Calculated properties

compound; space group; functional; cell volume per atom [A^3/atom]; experiment
Ba4Au3Ge20; Pm-3n; SCAN; 23; volume 23.32 Å³/atom (diffraction)